r2SCAN gives Ta5Mo3 (Pmm2) a volume per atom of 17 A^3/atom.
LDA predicts that Cd2SnZn2Te5 (Imm2) has a volume per atom of 33 A^3/atom.
MACE-MPA-0 (machine-learned potential) gives Li<sub>2</sub>SrSiO<sub>4</sub> (lithium strontium orthosilicate) (No. 121) a volume per atom of 12 A^3/atom.
PET-OMAD-S (machine-learned potential) gives InAlS<sub>2</sub> (No. 140) a volume per atom of 22 A^3/atom.
HSE06 predicts that FeIr<sub>5</sub> (No. 65) (+1.2% uniaxial strain parallel to [100]) has a volume per atom of 14 A^3/atom.
HSE06 predicts that Cu<sub>5</sub>In (No. 189) has a volume per atom of 14 A^3/atom.
In the lab, unstrained InTaO4 (P2/c) shows a volume of 11.98 Å³/atom (diffraction). r2SCAN+D3(BJ) predicts that InTaO<sub>4</sub> (indium tantalate) (No. 12) (+1.5% uniaxial strain parallel to [010]) has a volume per atom of 14 A^3/atom.
r2SCAN gives NbNi<sub>8</sub> (No. 139) a volume per atom of 11 A^3/atom.
LDA gives Mg3Sc2Os (P4/mmm) a volume per atom of 20 A^3/atom.
LDA gives MgPtPd<sub>2</sub> (No. 123) (+1% (001) biaxial strain) a volume per atom of 15 A^3/atom.
PBEsol predicts that Sn<sub>5</sub>Ge<sub>4</sub>C<sub>3</sub> (No. 156) has a volume per atom of 20 A^3/atom.
SevenNet-l3i5 (machine-learned potential) predicts that Fe<sub>2</sub>RuCo<sub>3</sub>Ga<sub>6</sub> (No. 12) has a volume per atom of 13 A^3/atom.
HSE06 gives Ru2Pt3 (R-3m) a volume per atom of 14 A^3/atom.
PET-MAD-S 1.6 (machine-learned potential) predicts that MgCd<sub>3</sub>S<sub>3</sub>Se (No. 156) (-2.4% (0001) biaxial strain) has a volume per atom of 25 A^3/atom.
HSE06 predicts that CdNbPd<sub>2</sub> (No. 123) has a volume per atom of 16 A^3/atom.
LDA gives InGa<sub>3</sub>AsSb<sub>3</sub> (No. 6) a volume per atom of 28 A^3/atom.